Calculated properties

With r2SCAN meta-GGA, we obtain for Si5C (P2/m) a minimum first-shell distance around C of 1.628 Å and a longest C bond length in the first coordination shell of 1.628 Å.

With DFT-LDA, we obtain for MnAl₆Sn₂ (P6̄2m, hexagonal) a total magnetic moment per atom of 0.04 μB per atom.

With HSE06 hybrid DFT, we obtain for CsKCu₂C₄ (P4/mmm, tetragonal) (on the lattice of KRbCu2C4) a photon energy at which the absorption coefficient reaches 10 μm⁻¹ of 2.927 eV, a power reflection coefficient at 589 nm of 12.15 %, a n at 589 nm of 2.070, a 589 nm extinction coefficient of 0.000, a n at 193 nm of 1.262 and a 193 nm extinction coefficient of 0.387.

Calculations on SiO₂ (silicon(IV) oxide) (I4₁/amd, tetragonal) (started as anatase) with DFT (PBEsol) (remark: without LO-TO splitting) yield a maximum zone-center phonon frequency (no LO-TO splitting) of 916 cm^-1. In the lab, SiO2 (rutile (stishovite), P42/mnm) shows a highest zone-centre phonon of 967 cm⁻¹ (Raman scattering).

With PET-OMat-S (machine-learned potential), we obtain for Ti₆PdSn (P3, trigonal) a bulk modulus K of 121 GPa.

Calculations on Ti3Sb (Pm-3n) (-2.4% biaxial strain in the (001) plane, other dimensions held) with r2SCAN meta-GGA (remark: doubtful: two programs disagree under PBEsol) yield a strain energy of 21.64 meV/atom.

With HSE06 hybrid DFT, we obtain for Be₂Zn₂STe₃ (Pmm2, orthorhombic) (at 1.5 GPa) a computed E_g of 2.35 eV.

With r2SCAN meta-GGA, we obtain for Ru₂FeAl (Fm3̄m, cubic) (+1.6% biaxial strain in the (110) plane, other dimensions held) (remark: not the ground state) an electronic density of states near the Fermi level (within about 0.2 eV) of 0.744 states/eV per atom, a ⟨v_F⟩ of 3.433 10⁵ m/s, an electron spin polarization in an energy window around E_F of 58.78 %, a highest spin moment of any atom of 3.096 μB, an orbital moment m_orb of the most strongly magnetic element of 0.065 μB and a strain energy of 11.30 meV/atom.